With PBEsol, we obtain for the (011̄4) facet of Hf₂Ti₃NbC₂N₄ (P3̄m1) a vacuum work function of 2.96 eV.
With G0W0@r²SCAN, with spin-orbit coupling where it matters, at 300 K, we obtain for ScSbTe3 (R3m) (start: r²SCAN, carriers: holes) a G0W0 hole density-of-states effective mass of 0.38 m₀.
Calculations on CdGa2GeAs4 (I-4) with r²SCAN+rVV10 yield a formation enthalpy of -0.26 eV per atom.
Calculations on the (0001) facet of Ru₂B (P6₃/mmc) with r2SCAN yield a surface energy per unit area of 2.63 J/m2.
With r2SCAN, we obtain for SrTa3O8 (Cmmm) a calculated band gap Eg of 0.00 eV.
Calculations on CTe₂ (carbon ditelluride) (Cmce) with HSE06+D3 yield a mean atomic volume of 30.4 Å3/atom.
With r²SCAN+U, we obtain for NaBiFeTaO₆ (R3) a formation enthalpy of -2.22 eV per atom.
Calculations on the (21-30) surface of 4H-InSb (P63mc) with r2SCAN yield a surface energy per unit area of 0.44 J/m2.
With PBEsol, we obtain for RhPdAl₂ (Fm3̄m) (wavelength: 633, thickness: 10) a mean absorption cross section per unit volume of a small sphere in water at wavelengths from 400 to 700 nm of 26.2 μm² per μm³, a mean absorption cross section per unit volume of a small sphere in water at wavelengths from 700 to 1350 nm of 7.7 μm² per μm³ and an average interband ε2 from 800 to 2500 nm of 9.7.
Calculations on the (100) surface of MgHgSi2As4 (I-4) with r2SCAN yield a surface energy per unit area of 0.82 J/m2.
Calculations on Mg₃Al₄N₆ (P3̄m1) with r2SCAN yield a calculated band gap Eg of 0.82 eV.
Calculations on Hf₂ZrTcO (P4/mmm) (spin-orbit: if heavy) with Eliashberg theory (on r²SCAN's linear response, with PBEsol's spin-orbit correction) yield a clean-limit coherence length (r2SCAN, with any SOC correction) of 71 nm, a relative spread of the superconducting gap over the Fermi surface (r2SCAN, with any SOC correction) of 226 % and a λ⟨ω²⟩ (r2SCAN, with any SOC correction) of 336 meV².
Calculations on C15 LaOs₂ with r2SCAN yield a mean atomic volume of 19.2 Å3/atom. Experimentally, it has a volume of 19.29 Å³/atom (diffraction).
With HSE06, with r²SCAN's spin-orbit correction, we obtain for K₂Na₂ZnAs₂ (R3̄m) a calculated photodiode band gap of 1.23 eV.
With optB86b-vdW, we obtain for YSbTe₄ (Pm) a net spin moment of 0.00 μB per atom.
With r2SCAN, we obtain for Pb₃Sb₄O₉ (R3) a bulk modulus of 16 GPa.